Simulation summary

Within r²SCAN, Ba₄Bi₂O₉(112̄4) (P6₃/mmc) is found to have an E_vac − E_VBM of 3.6 eV.

Experimentally, the (100) surface of SnS (Pnma) has an ionisation energy of 4.87 eV (orthorhombic (GeS-type, Pnma), (100) face, XPS secondary cut-off). The (100) surface of alpha-SnS (Pnma) was studied in r²SCAN+rVV10, where its E_vac − E_VBM equals 4.6 eV.

The (101) surface of LiCu2PS4 (I-42m) was studied in r²SCAN, where its E_vac − E_VBM equals 5.1 eV.

Within r²SCAN, a (011̄2) slab of barium zincate (BaZnO₂) (P3₁21) is found to have an E_vac − E_VBM of 4.5 eV.

The (201) surface of SrY2F8 (C2/m) was studied in r²SCAN, where its E_vac − E_VBM equals 8.9 eV.

Within r²SCAN, scheelite-type sodium perrhenate(101) is found to have an E_vac − E_VBM of 7.4 eV.